* argutite (GeO2), (101)-oriented surface, 9.7 Å thick film: HSE06@PBE calculated direct band gap 3.475 eV [experiment: bulk GeO2 (rutile, P42/mnm): band gap = 4.68 eV (10 K, optical absorption)]